With HSE06, we obtain for Cu$_{2}$WTe$_{4}$ (I$\bar{4}$2m) a calculated least direct gap of 1.38 eV.
Calculations on Ba2YGaO5 (P21/c) with HSE06 yield a calculated least direct gap of 5.20 eV and a calculated band gap with spin-orbit coupling of 5.18 eV.
With HSE06, we obtain for Ca$_{3}$Al$_{2}$O$_{6}$ (I4/mmm) a calculated least direct gap of 4.40 eV.
Calculations on pyrochlore La2Hf2O7 (Fd-3m) with HSE06 yield a calculated least direct gap of 5.95 eV, a calculated band gap with spin-orbit coupling of 5.87 eV, a density of 7.95 g/cm³ and an energy above competing phases of -66 meV/atom. Experiment gives La2Hf2O7 (Fd-3m) a density of 7.84 g/cm³ (pyrochlore). Experiment gives La2Hf2O7 (Fd-3m) a band gap of 5.6 eV (film, photoconductivity).
Calculations on AlSi$_{3}$C$_{3}$N (P3m1) with HSE06 yield a calculated least direct gap of 4.89 eV.
With HSE06, we obtain for CuSn2SbTe3Se (R3m) a calculated least direct gap of 0.33 eV.
With HSE06, we obtain for MgZn$_{2}$Ti$_{2}$Nb$_{2}$O$_{12}$ (R$\bar{3}$) a calculated least direct gap of 5.01 eV, a calculated band gap with spin-orbit coupling of 4.96 eV, a density of 5.05 g/cm³ and an energy above competing phases of 54 meV/atom.
With HSE06, we obtain for Cs$_{2}$CaGeCl$_{6}$ (Fm$\bar{3}$m) a calculated least direct gap of 4.71 eV.
Calculations on BaHfTe$_{3}$ (Pnma) with HSE06 yield a calculated least direct gap of 0.87 eV.
Calculations on CoIrSb$_{6}$ (Pn$\bar{3}$) with HSE06 yield a calculated least direct gap of 0.44 eV and a calculated band gap with spin-orbit coupling of 0.41 eV.
With r²SCANh, we obtain for Bi$_{2}$Ti$_{3}$O$_{9}$ (Cc) a calculated least direct gap of 3.50 eV, a calculated band gap with spin-orbit coupling of 3.36 eV, a density of 6.66 g/cm³ and an energy above competing phases of 40 meV/atom.
With HSE06, we obtain for NaBiTeSe (R3m) a calculated least direct gap of 1.92 eV.
Calculations on ordered Rb$_{0.75}$Li$_{0.25}$Br (Pmmn) with HSE06 yield a calculated least direct gap of 5.36 eV.
With r²SCAN+U, we obtain for In$_{3}$VO$_{4}$ (P6$_{3}$) a calculated least direct gap of 1.30 eV and a calculated band gap with spin-orbit coupling of 1.06 eV.
Calculations on NaLuF4 (P3) with HSE06 yield a calculated least direct gap of 9.79 eV.
With HSE06, we obtain for PtIrTeSe$_{3}$ (P2/m) a calculated least direct gap of 0.37 eV.
With HSE06, we obtain for Mg3HgS8 (R-3) a calculated least direct gap of 2.94 eV.
Calculations on Cu2Ta4O11 (R-3c) with r²SCAN+U yield a calculated least direct gap of 2.27 eV.
Calculations on MgCuAs (I$\bar{4}$c2) with HSE06 yield a calculated least direct gap of 0.77 eV.
Calculations on zircon-type ScPO$_{4}$ with HSE06 yield a calculated least direct gap of 6.99 eV.
With r²SCAN+U, we obtain for BiNiO$_{3}$ (Pnma) a calculated least direct gap of 1.62 eV.
Calculations on Tm$_{2}$CrSbO$_{7}$ (Imma) with r²SCAN+U (remark: 4f levels left out) yield a calculated least direct gap of 2.72 eV.
Calculations on anatase-type TaON with HSE06 yield a calculated least direct gap of 3.06 eV. Measurements on TaON (C2/m) find a smallest direct gap of 2.59 eV (powder, optical).
Calculations on Sn17Te7S24Cl20 (P1) with HSE06 yield a calculated least direct gap of 0.35 eV.
With HSE06, we obtain for rhombohedral AgBiSe$_{2}$ (R$\bar{3}$m) a calculated least direct gap of 1.45 eV, a density of 7.92 g/cm³ and an energy above competing phases of 4 meV/atom. Experiment gives AgBiSe2 (P-3m1) a density of 7.95 g/cm³ (300 K, X-ray density).
Calculations on Ac3Au3Sb4 (I-43d) with HSE06 yield a calculated least direct gap of 1.01 eV and a calculated band gap with spin-orbit coupling of 0.76 eV.
With HSE06, we obtain for La$_{2}$HfO$_{5}$ (Pnma) a calculated least direct gap of 5.62 eV.
Calculations on OsAl$_{2}$ (I4/mmm) with HSE06 yield a calculated least direct gap of 2.08 eV.
With HSE06, we obtain for Li2BaSn2Te4 (R-3m) a calculated least direct gap of 1.70 eV and a calculated band gap with spin-orbit coupling of 1.51 eV.
With HSE06, we obtain for K2MgHgCdTe4 (I222) a calculated least direct gap of 2.11 eV and a calculated band gap with spin-orbit coupling of 1.90 eV.
Calculations on Se8S (C2) with HSE06 yield a calculated least direct gap of 2.25 eV.
Calculations on RbHgAlSe$_{3}$ (P2$_{1}$/c) with HSE06 yield a calculated least direct gap of 3.12 eV.